GaAl₃N₄ (gallium aluminum nitride) (space group P4̄3m), +1% biaxial strain in the (001) plane by revPBE => calculated direct band gap 3.337 eV [experiment: Al0.75Ga0.25N (alloy, wurtzite, P63mc): band gap = 5.25 eV (film, 300 K, deep-UV photoluminescence)]